ordered Sn$_{0.5}$Ge$_{0.25}$Si$_{0.25}$O$_2$ [C2, monoclinic] was studied in r2SCAN meta-GGA, where its ε$_s$ equals 5.6. Within DFT (PBE), the (1 0 0) surface plane of Ge$_2$Si [I$\bar{4}$m2, tetragonal] (8.0-Å-thick slab passivated with hydrogen) is found to have an IP of 4.57 eV. A 2D slab of rhombohedral WS$_2$ (number of layers: 2) was studied in PBE0 (remark: doubtful), where its IP equals 5.93 eV. Measurements on WS2 (R3m) find an ionisation energy of 5.74 eV (film, 1 layer). Within r2SCAN meta-GGA, a neutral Zr-on-Nb antisite (Zr$_{Nb}$) in ZrNbN$_2$ [P$\bar{6}$m2, hexagonal] (pure-element reservoirs, 36-atom supercell) is found to have an energy of formation of -1.21 eV. Within SevenNet-l3i5+D3(BJ) (machine-learned potential), a substitutional Sb impurity at the Se site (Sb$_{Se}$) in Te$_5$Se [C2, monoclinic] (1 out of 6) is found to have a substitution energy of -0.10 eV. MgGaAl$_{14}$ [R$\bar{3}$m, rhombohedral] was studied in DFT-LDA, where its calculated band gap equals 0.00 eV. ordered W$_{0.5}$Mo$_{0.5}$S$_{0.5}$Te$_{1.5}$ [Pmc2$_1$, orthorhombic] was studied in DFT-LDA, where its m$_e$* equals 0.56 m_0. Within DFT (PBEsol), the (1 0 0) surface plane of NiAgIn$_4$ [I422, tetragonal] (t$_{film}$ = 10.2 Å) is found to have an electron work function of 3.96 eV. Ta2GaAl [Pmmm] was studied in DFT (PBEsol), where its cell length a equals 2.809 Å, its lattice constant b equals 4.133 Å, its lattice constant c equals 5.613 Å, its ρ$_{calc}$ equals 11.69 g/cm^3, its average nearest-neighbor distance equals 2.799 Å and its shortest nearest-neighbor distance equals 2.792 Å. The (0 1 0) surface plane of ordered In$_{0.5}$Ga$_{0.5}$N [Pmc2$_1$, orthorhombic] (t$_{film}$ = 5.9 Å) was studied in DFT (PBE), where its average nearest-neighbor distance equals 1.974 Å, its film thickness t from the outermost nuclear positions equals 3.791 Å and its shortest nearest-neighbor distance equals 1.935 Å. Within HSE06@PBE, the (1 0 0) surface plane of ordered In$_{0.2}$Ga$_{0.8}$P [Imm2, orthorhombic] (t$_{film}$ = 4.0 Å) is found to have a calculated direct gap E$_g$,dir of 2.600 eV. MgGeO3 [C2/m] was studied in rigid-ion Morse (force field), where its K$_0$ equals 124 GPa. Experimentally, MgGeO3 (R-3) has a bulk modulus of 180 GPa (single crystal, high-pressure single-crystal X-ray diffraction).